First-principles data

According to GGA-PBEsol, In3AlP2As2 (space group Cm) has a shortest distance between two atoms of 2.368 Å.
At the PET-OMAD-S (machine-learned potential) level, the TiMoAl4(001) surface (space group #12) (d_slab = 12.1 Å) shows a surface energy of 1.8 J/m².
At the GGA-PBE level, the (110) surface of CoNiAl2 (space group P4/mmm) (8.2 Å film) shows a mean distance to the nearest neighbour of 2.439 Å, a distance between the film's outermost nuclei of 6.300 Å and a shortest distance between two atoms of 2.390 Å.
At the r2SCAN meta-GGA level, Li2AuGa (space group #216) shows a lattice constant a of 6.172 Å, a density of 7.927 g/cm³, a mean distance to the nearest neighbour of 2.672 Å and a shortest distance between two atoms of 2.672 Å. Measurements on Li2AuGa (F-43m) find a = 6.188 Å.
At the Tersoff (force field) level, Si5Ge3 (space group P-43m) shows a shear modulus (Hill average) of 55.52 GPa, a Young's modulus (Hill average) of 137.9 GPa, an energy of mixing from Ge and Si in the Fd-3m structure of 7.872 meV/atom, a Poisson's ratio (Hill average) of 0.242, a Vickers hardness (empirical estimate) of 8.384 GPa and a longitudinal speed of sound in a polycrystal of 6.778 km/s.
According to MACE-MPA-0 (machine-learned potential), the (0001) face of karelianite (vanadium trioxide) (d_slab = 9.5 Å) has a surface energy of 1.3 J/m².
At the GGA-PBE level, the ordered Ge0.5Si0.5O2(110) surface (space group #20) (d_slab = 10.2 Å) shows an ionization energy of 8.3 eV.
At the DFT-LDA level, the CrCS(100) surface (space group #31) (d_slab = 5.8 Å) (remark: doubtful: the cells may differ in a second way, such as a distortion that only some of them made, so their differences needn't come from the stated change) shows a density of states within about 0.2 eV of the Fermi level of 0.383 states/eV per atom, a spin polarisation near the Fermi level of 31.83 % and a largest spin moment on one atom of 1.540 μB.
At the HSE06@PBE level, a neutral vacant B site in calcite-type gallium borate (simulation box of 40 atoms) shows a computed widest gap near the Fermi level of 2.825 eV, a computed gap between filled and empty levels of 0.853 eV, a net spin moment of the cell of 3 μB and a largest spin moment on one atom of 0.513 μB.
At the SCAN level, ordered LiGa0.5Al0.5O2 (space group #12) (remark: doubtful: the cell isn't fully relaxed) shows a computed widest gap near the Fermi level of 5.665 eV and a computed gap between filled and empty levels of 5.665 eV.
At the PW91 level, the Ga2NP(11-20) surface (space group #156) (d_slab = 3.5 Å) shows an ionization energy of 5.5 eV.
At the HSE06@PBE level, a sheet of AlSe (space group C2/m) (3 layers) shows an electron affinity of 3.3 eV.
At the GGA-PBEsol level, the Ti2MnCo(110) surface (space group #123) (d_slab = 8.3 Å) (remark: doubtful) shows a density of states within about 0.2 eV of the Fermi level of 1.112 states/eV per atom.
According to SevenNet-0 (machine-learned potential), the europium difluoride(111) surface (space group #225) (d_slab = 6.6 Å) has a surface energy of 0.3 J/m².
At the GGA-PBE level, the (110) surface of InAlGaAs3 (space group C2221) (16.5 Å film) shows an ionization energy of 4.6 eV.
At the PET-OMat-S (machine-learned potential) level, the MnFeNi2(110) surface (space group #47) (d_slab = 4.2 Å) shows a surface energy of 1.8 J/m².